Calculated properties

Formula & Symmetry & System & Theory & Remark & Result & lab value \\
\hline
As1 Bi1 Rb6 S8 & P-43m & - & DFT (PBEsol) & doubtful: the cell and its end members may not have kept one structure & energy relative to the composition-weighted average of Rb3BiS4 and Rb3AsS4 in their I-43m forms 1.792 meV per atom & - \\
TiNbMo4 & Cmmm & - & hybrid DFT (HSE06) & - & theoretical Eg 0.00 eV & - \\
Mg4Ir2GeSi & P-6m2 & - & DFT (r2SCAN) & - & formation energy from the elements -0.58 eV per atom & - \\
Se5 Sr1 Y4 & R-3m & neutral V_Se (site 1 of 3), simulation box of 30 atoms & DFT (PBEsol) & - & DOS near EF (about ±0.4 eV) 0.427 states/eV per atom & - \\
RhPdAs & - & (10-10) film, about 11 Å thick (on the ordered crystal's own axes), with Pt for the outermost Pd & SOGGA & - & work function Φ 5.02 eV & - \\
CsLiHgTe2 & I-4m2 & Sb substituting for Hg, 1 in 5 & DFT (r2SCAN) & - & theoretical widest gap in the density of states around EF 0.687 eV; theoretical ε(lowest unoccupied) − ε(highest occupied) 0.027 eV & - \\
Ge6 Os7 Yb4 & Im-3m & La_Yb, 1/8 substitution & TASK & - & DOS near EF (about ±0.4 eV) 0.726 states/eV per atom & - \\
Pd1 Ta1 Zn2 & P4/mmm & neutral Pd_Ta, 32-atom supercell, elemental reference states & OFR2 & doubtful: it includes the strain energy of another functional's geometry & defect formation enthalpy ΔHf -0.27 eV & - \\
diyttrium carbide electride(11-20) & - & t_film = 7.1 Å & DFT-LDA & - & work function Φ 2.94 eV & Y2C (R-3m): work function 2.9 eV (polycrystal, photoelectron spectroscopy) \\
Fe4 In1 Ti1 & F-43m & Ta_Ti, 1/4 substitution & DFT (PBEsol) & doubtful & energy of substitution 0.44 eV & - \\
europium dichloride & Pnma & neutral V_Cl (3-fold site), simulation box of 24 atoms & DFT (r2SCAN) & - & total magnetization of the cell 57 μB; largest local spin magnetic moment μ_spin 6.978 μB & - \\
Cu4 Ga3 Sn1 Sr2 & P-4m2 & neutral V_Cu (site 1 of 3), simulation box of 30 atoms & hybrid DFT (HSE06) & - & DOS near EF (about ±0.4 eV) 0.361 states/eV per atom & - \\
Hf2FePtSb2 & I-42d & - & DD-r2SCANH & - & theoretical widest gap in the density of states around EF 1.576 eV; theoretical ε(lowest unoccupied) − ε(highest occupied) 1.576 eV & - \\
WZ indium(III) arsenide & - & Ti_In, 1/18 substitution & optPBE-vdW & doubtful: it includes the strain energy of another functional's geometry & energy of substitution -0.18 eV & - \\
Mn4Co2SnSi & P-4m2 & - & DFT (r2SCAN) & - & DOS near EF (about ±0.4 eV) 0.819 states/eV per atom; near-EF spin polarization -42.80 %; largest local spin magnetic moment μ_spin 3.298 μB & - \\
Ag2 Ca3 Ge4(010) & C2/m & t_film = 4.4 Å & hybrid DFT (HSE06) & - & theoretical Eg 0.00 eV & - \\
Fe5 Ru1 Si3 Ti3 & Imm2 & - & DFT-LDA & doubtful: it includes the strain energy of another functional's geometry & formation energy from the elements -0.85 eV per atom & - \\
Co1 Ga6 Ni2 Ru3 & I4mm & - & PET-OMat-S (machine-learned potential) & - & isotropic shear modulus μ (Hill approximation) 70.24 GPa; Young's modulus (Voigt–Reuss–Hill average) 185.5 GPa; ω_max(Γ) of the simulation cell 251.1 1/cm; energy relative to the composition-weighted average of Co2NiGa3 and Ru2NiGa3 in their P4/mmm forms -0.865 meV per atom; ν (Hill average) 0.320; polycrystalline longitudinal elastic wave velocity vl 5.302 km s⁻¹ & - \\
B4 Co2 Fe1 Ni1 & Pm & C_B (site 3 of 4), 1/16 substitution & hybrid DFT (HSE06) & - & DOS near EF (about ±0.4 eV) 0.141 states/eV per atom & - \\
Ba1 Mg1 O2(010) & Pnma & t_film = 6.9 Å & DFT (PBEsol) & doubtful: the cells may differ in a second way, such as a distortion that only some of them made, so their differences needn't come from the stated change & mean distance to the closest neighbouring atom 2.064 Å; film thickness (nucleus to nucleus) 8.223 Å; shortest nearest-neighbor distance 1.877 Å & - \\
ordered ZrSe1.5Te0.5 & Cm & nanosheet, 1 monolayer & r2SCAN+D3(BJ) & - & cleaving energy 0.34 J m-2 & - \\
Sc3CuZn3Si2 & P-62m & (10-10) surface, 11.1 Å film & hybrid DFT (HSE06) & doubtful: it includes the strain energy of another functional's geometry & surface formation energy 1.75 J m-2 & - \\
Ge11 Sn1 & C222 & neutral Ge_i, 24-atom supercell, Sn-rich conditions & vdW-DF3-opt2 & doubtful: it includes the strain energy of another functional's geometry & defect formation enthalpy ΔHf 3.13 eV & - \\
Bi1 P2 Sb1 Y4 & P4/mmm & - & DFT (PBEsol) & - & formation energy from the elements -1.26 eV per atom & - \\